triclinic BaSbSe<sub>2</sub>F [P-1]
functional: DFT-HSE06
computed band gap: 1.88 eV

1T-TiS2 [P-3m1]
functional: optB86b-vdW
formation energy: -1.40 eV per atom
experimental value: formation enthalpy = -407.1 kJ/mol (298 K)

triclinic CuIn<sub>24</sub>Si<sub>11</sub>S<sub>36</sub> [P1]
functional: DFT-HSE06
computed least direct gap: 0.56 eV

orthorhombic Sc<sub>2</sub>Pt<sub>4</sub>Al<sub>3</sub> [Cmce]
functional: DFT-r2SCAN
density: 10.63 g/cm³
energy above competing phases: 30 meV/atom
cohesive energy: 5.82 eV/atom
states at Fermi level: 0.40 per eV per atom

(20-1) monoclinic Na<sub>2</sub>ZnGe<sub>3</sub> surface [Cm]
functional: DFT-r2SCAN
adsorption energy of whole NH3 in r2SCAN: -0.49 eV

monoclinic BiS<sub>2</sub> [C2/m]
functional: DD-RSH-CAM with spin-orbit coupling
computed band gap: 1.28 eV
experimental value: optical gap = 1.1 eV (at an unstated temperature, by UV-Vis-NIR spectroscopy)

(21-31) hexagonal LaRh<sub>3</sub>Ge<sub>2</sub> surface [P6/mmm]
functional: r²SCAN+rVV10
surface energy: 1.82 J/m²

MgTe2O5 [Pbcn]
functional: r²SCAN, without spin-orbit coupling, over all directions
mean electron effective mass: 1.14 electron masses

orthorhombic PbIn<sub>2</sub>O<sub>5</sub> [Pnma], nonmagnetic calculation
functional: DFT-r2SCAN
computed least direct gap: 0.53 eV

tetragonal MnBe<sub>15</sub>Sn<sub>16</sub>P<sub>32</sub> [P-4]
functional: DFT-r2SCAN
formation energy: -0.28 eV per atom

monoclinic YTa(AsO<sub>4</sub>)<sub>2</sub>(SeO<sub>4</sub>) [Cc]
functional: DFT-r2SCAN
net magnetic moment: 0.00 μB per atom

rock-salt ZrN [Fm-3m], dilute Nb impurity
functional: DFT-r2SCAN
heat of solution of Nb: -1.13 eV
heat of solution of Nb at saturation: 0.38 eV
change of volume by one atom of Nb: -2.7 Å³

(11-1) monoclinic AuGe<sub>2</sub>Si<sub>21</sub>O<sub>48</sub> surface [C2]
functional: DFT-r2SCAN
remark: may be polar
surface energy: 1.37 J/m²

(001) monoclinic Mn<sub>3</sub>Ge<sub>5</sub>Br<sub>16</sub> surface [C2/m]
functional: DFT-r2SCAN
surface energy: 0.02 J/m²

monoclinic Ag<sub>2</sub>HgSnSe<sub>2</sub>S<sub>2</sub> [C2]
functional: HSE06 with spin-orbit coupling
band gap with spin-orbit coupling in HSE06: 0.68 eV
spin splitting at the valence edge in HSE06: 12 meV
linear coefficient of the valence edge's spin splitting in HSE06: 0.48 eV Å
share of Rashba's pattern in the valence edge's spins in HSE06: 57 %
share of the valence edge's spins on one axis in HSE06: 99 %
overall share of the valence edge's spins on one axis in HSE06: 93 %

(110) cubic Sc<sub>2</sub>OsPt surface [Fm-3m]
functional: DFT-r2SCAN
surface energy: 2.03 J/m²

rhombohedral BiAlO<sub>3</sub> [R3c], Cu interstitial
functional: the study of a defect (r²SCAN, against HSE06's band edges)
defect's formation energy in mid-gap, under the growth that favours it: 2.65 eV
mid-gap cost of interstitial Cu from its element: 2.65 eV

cubic Sr<sub>4</sub>Bi<sub>6</sub>O<sub>19</sub> [I23]
functional: DFT-r2SCAN
bulk modulus: 54 GPa

CaLa3Pt2 [Pmc21]
functional: DFT-r2SCAN
shear modulus: 15 GPa
Young's modulus: 41 GPa

orthorhombic Ag<sub>3</sub>Sn<sub>2</sub> [Pnma]
functional: r²SCAN+rVV10
computed band gap: 0.00 eV

(114) tetragonal Hg<sub>2</sub>SnSiP<sub>4</sub> surface [I-4]
functional: r²SCAN+rVV10
surface energy: 0.79 J/m²

M-fergusonite SmNbO<sub>4</sub>
functional: r²SCAN+rVV10
density: 6.65 g/cm³
energy above competing phases: -129 meV/atom

HfZn2Al [P4/mmm], (111) surface
functional: DFT-PBEsol
work function: 4.22 eV

Mg2In6Sn [Fmmm]
functional: r²SCAN+rVV10
formation energy: -0.03 eV per atom

Y3Au3Sb4 [I-43d]
functional: DFT-r2SCAN
computed band gap: 0.79 eV

orthorhombic La<sub>3</sub>BiO<sub>6</sub> [Cmcm]
functional: DFT-r2SCAN
volume: 17.7 Å³ per atom

orthorhombic SiS2 [Ibam]
functional: DFT-r2SCAN
formation energy: -0.76 eV per atom
experimental value: formation enthalpy = -250.6 kJ/mol (298 K)

HfSnO4 [Cmmm], carriers: electrons
functional: HSE06 with spin-orbit coupling where it matters, over all directions
mean electron effective mass: 0.37 electron masses

AsTeS5 [P1]
functional: r²SCAN+rVV10
formation energy: 0.02 eV per atom

zinc-blende SrO
functional: r²SCAN+U
volume: 21.8 Å³ per atom
experimental value: SrO (Fm-3m): volume = 14.99 Å³/atom (diffraction)

Sr-Zn-Bi compound SrZnBi2 [No. 139], O(i)
functional: r²SCAN+rVV10
binding energy of one added O atom: 2.56 eV
volume that one added O atom takes up: 15.9 Å³
change of the cell's net moment with one O atom added: 0.00 μB

rutile SnO2 [P42/mnm]
functional: DFT-HSE06
computed least direct gap: 2.90 eV
computed band gap with spin-orbit coupling: 2.90 eV
experimental value: band gap = 3.6 eV (tetragonal), band gap = 3.5 eV (n-type electrode)